Computed values

HSE gives Cs2PbSb2 (cesium lead antimonide) in Ibam, no. 72 a calculated smallest direct gap of 1.027 eV.

DD-RSH-CAM predicts that Zn5CdS4Se2 in P3m1, no. 156 (under 2 GPa pressure) has a calculated smallest direct gap of 3.210 eV.

RS-DDH gives Rb2CsNbS4 (rubidium cesium niobium sulfide) in I-42m, no. 121 a calculated smallest direct gap of 4.723 eV.

r2SCAN+D4 predicts that β-AlAgO2 ([001], [010] shear strain component = +1.2%) has a calculated smallest direct gap of 1.492 eV.

HSE predicts that CdSiTeO6 in P312, no. 149 has a calculated smallest direct gap of 4.900 eV.

optB88-vdW predicts that Sc2Te2Se in Cc, no. 9 ([010], [001] shear strain component = +4.5%) has a calculated smallest direct gap of 0.563 eV.

HSE predicts that Mg3BN3 in P4/mmm (+1.2% uniaxial strain along [001]) has a calculated smallest direct gap of 1.571 eV.

GGA-PBEsol gives Cs3Bi2Br9 in P-3m1 (+3% biaxial strain in the (0001) plane, other dimensions held) a calculated smallest direct gap of 2.456 eV. As measured, unstrained Cs3Bi2Br9 (trigonal layered perovskite derivative, P-3m1) has an optical gap of 2.6 eV (powder, UV-vis diffuse reflectance).

LDA predicts that CaSb2ZrO6 in R3 has a calculated smallest direct gap of 3.374 eV.

GGA-PBEsol gives Ca3P2O8 in C2/m, no. 12 (remark: doubtful: it relaxed to a cell whose proportions differ from the given one's by over 8%) a calculated smallest direct gap of 5.585 eV.

LDA gives ordered Rb0.5Cs0.25K0.25AgTe in C2/m, no. 12 a calculated smallest direct gap of 0.456 eV.

HSE gives TlCuGeS4 in I-4, no. 82 (in the CuInGeS4 lattice) a calculated smallest direct gap of 1.609 eV.

DSH gives LaFBr2 in P6_3/mmc, no. 194 a calculated smallest direct gap of 6.452 eV.

evGW@r2SCAN gives beta-cristobalite-type GeO2 in I-42d, no. 122 a calculated smallest direct gap of 8.144 eV. Experimentally, GeO2 (rutile, P42/mnm) has a band gap of 4.68 eV.

B3PW91 predicts that MnHfO3 (manganese hafnium oxide) in R-3, no. 148 has a calculated smallest direct gap of 5.322 eV and a largest spin moment on one atom of 4.570 μB.

r2SCANh gives Al3B2As5 in R3m, no. 160 a calculated smallest direct gap of 1.287 eV.

r2SCAN0 predicts that NaAu3HfTe4 (sodium gold hafnium telluride) in P-43m, no. 215 has a calculated smallest direct gap of 2.422 eV.

HSE gives ordered Ga0.25Al0.75N in P-4m2, no. 115 a calculated smallest direct gap of 4.597 eV. When Ga0.25Al0.75N (alloy, wurtzite, P63mc) is measured, the band gap is 5.25 eV (film, 300 K, deep-UV photoluminescence).

GGA-PBEsol gives ordered Ga0.5Al0.5N in Cm, no. 8 (+0.75% axial strain in the [100] direction) a calculated smallest direct gap of 2.853 eV.

r2SCAN+rVV10 predicts that Li2TeI6 in P-31m, no. 162 has a calculated smallest direct gap of 1.968 eV.

DD-r2SCANH predicts that beta-KrF2 has a calculated smallest direct gap of 7.759 eV.

r²SCAN predicts that AgSrPO4 in I-4, no. 82 has a calculated smallest direct gap of 3.082 eV.

LDA predicts that ordered Cd0.25Zn0.75Te in P-4m2, no. 115 ((001) in-plane biaxial strain of +1.6%) has a calculated smallest direct gap of 0.984 eV.

CAM-B3LYP gives ordered Cd0.5Zn0.5Al2O4 in F-43m, no. 216 a calculated smallest direct gap of 8.360 eV.